We ran DFT (LDA) on cubic CsKCrF6 (F-43m) and found that its net moment is 0.2 μB per atom.
When trigonal Se (P3221) (+1.6% biaxial strain in the (0001) plane) is calculated with r2SCAN+D3(BJ), the volume is 27 Å³ per atom. Measurements on unstrained Se (P3121) find a volume of 27.26 Å³/atom (diffraction).
We ran PET-OMAD-S (machine-learned potential) on monoclinic MgZnSi2N4 (P21) ((001) in-plane biaxial strain of -0.75%) and found that its volume is 10 Å³ per atom.
When a sheet of C (both in-plane lattice constants changed by +1.6%) is calculated with PET-OMat-S (machine-learned potential), the energy relative to the unstrained cell is 16.64 meV/atom and the mean in-plane stress, positive in tension is 6.093 N/m.
When tetragonal Sr2TiMnO6 (P4/mmm) (+1.5% [110]/[001] shear strain) is calculated with DFT (LDA) (remark: not the ground state), the largest spin moment on one atom is 2.500 μB, the energy relative to the unstrained cell is 0.944 meV/atom and the shear stress is 1.839 GPa.
We ran HSEsol on orthorhombic TiO2 (Pnma) and found that its calculated band gap is 4.7 eV. In the lab, TiO2 (TiO2(B)) shows a band gap of 3.0 eV (n-type).
We ran DFT-PBEsol on rhombohedral Ag2AlBZrO6 (R3m) and found that its volume is 13 Å³ per atom.
When SrSc2NbO6 (R32) (on the lattice of SrSc2TiO6) is calculated with revPBE, the density of states within about 0.2 eV of the Fermi level is 0.576 states/eV per atom.
When cubic Ti4Co7Ge6 (Im-3m) is calculated with DFT-PBE (remark: doubtful: it includes the strain energy of another functional's geometry), the energy of formation is -0.4 eV per atom.
We ran DFT-PBE on MnAu (C2/m) (-1% biaxial strain in the (100) plane) and found that its net moment is 0.0 μB per atom.
When rhombohedral InGa3O6 (R3) (under uniaxial strain of -0.75% in the [0001] direction) is calculated with DFT-PBEsol, the volume is 10 Å³ per atom.
We ran HSE06@PBE on tetragonal K3TaO8 (I-42m) and found that its calculated band gap is 5.5 eV.
We ran rVV10 on half-Heusler NbRuSb (remark: without LO-TO splitting) and found that its top optical phonon is 217 cm⁻¹.
When hexagonal Ni2Si is calculated with PET-OMat-S (machine-learned potential), the volume is 11 Å³ per atom. As measured, Ni2Si (P63/mmc) has a volume of 10.51 Å³/atom (diffraction).
When orthorhombic Mg6SiSnGe (Imm2) ((010) in-plane biaxial strain of +2.4%) is calculated with vdW-DF-cx, the calculated band gap is 0.0 eV.
When K2NiF4-type Rb2MnF4 ((001) in-plane biaxial strain of +0.75%) is calculated with DFT-PBEsol, the volume is 18 Å³ per atom.
We ran DFT-PBEsol on monoclinic TiVO4 (P21/c) and found that its net moment is 0.2 μB per atom.
When tetragonal Ga2AlAs3 (I-4m2) is calculated with DFT-r2SCAN, the calculated band gap is 1.4 eV.
We ran rSCAN on trigonal MgZn3S2Se2 (P3m1) (under uniaxial strain of +3% in the [1-100] direction) and found that its hole mass (harmonic mean over directions) is 0.471 m_e, its energy relative to the unstrained cell is 4.616 meV/atom and its uniaxial stress, positive in tension is 2.270 GPa.
When cubic BaSnN3 (Pm-3m) (at a pressure of 6 GPa) is calculated with PW91, the density of states within about 0.2 eV of the Fermi level is 1.110 states/eV per atom.
We ran WC on Ba2ZrTiO6 (Fm-3m) (remark: doubtful: it includes the strain energy of another functional's geometry) and found that its energy of formation is -3.3 eV per atom.
When trigonal ZrNb2CN2 (P3m1) is calculated with DFT-PBEsol, the elastic constant C33 is 462.6 GPa, the elastic constant C44 is 221.0 GPa, the Poisson's ratio (Hill average) is 0.263, the longitudinal speed of sound in a polycrystal is 8.183 km/s, the transverse speed of sound in a polycrystal is 4.644 km/s and the elastic Debye temperature is 688.4 K.
We ran MACE-MPA-0 (machine-learned potential) on cubic double perovskite CoPb2TeO6 (remark: not the ground state) and found that its volume is 13 Å³ per atom. As measured, it has a volume of 12.82 Å³/atom (diffraction).
We ran r2SCAN+D3(BJ) on rhombohedral LiBe2BO3F2 (R32) and found that its volume is 9 Å³ per atom.
When orthorhombic H2SeO4 (P212121) (under uniaxial strain of +1% in the [010] direction) is calculated with MACE-MPA-0+D3(BJ) (machine-learned potential), the energy relative to the unstrained cell is 0.141 meV/atom and the uniaxial stress, positive in tension is 0.375 GPa.
When trigonal Cd7ZnSe8 (P3m1) (+3.6% [11-20]/[0001] shear strain) is calculated with HSE06@PBE, the calculated smallest direct gap is 1.359 eV.
When orthorhombic HfSnO4 (Cmmm) (at a pressure of 7.5 GPa) is calculated with DFT-PBEsol, the static permittivity is 16.
We ran DFT-PBEsol on rhombohedral PtFe3SiS2 (R-3m) and found that its energy of formation is -0.1 eV per atom.
We ran DFT-PBE on hexagonal NaCl (P63/mmc) (initial structure: P-62m) and found that its mean electronic relative permittivity is 2.471, its long-wavelength refractive index (mean over directions) is 1.572 and its birefringence (extraordinary less ordinary index) is 0.019. In experiments on NaCl (Fm-3m), the electronic permittivity is 2.32 (squared refractive index extrapolated from visible to infinite wavelength). In experiments on NaCl (rock salt, Fm-3m), the refractive index is 1.54 (at 2000 nm).
We ran DFT-PBEsol on tetragonal KLaTi2O6 (I-42m) (under uniaxial strain of +2% in the [001] direction) and found that its mean transverse strain is -0.578 %.
When trigonal TiSiC2 (P3m1) is calculated with DFT-PBEsol, the energy of formation is -0.1 eV per atom.
When tetragonal Ag2ZnGeS4 (I-4) ((001) in-plane biaxial strain of -0.75%) is calculated with DFT (LDA), the volume is 20 Å³ per atom.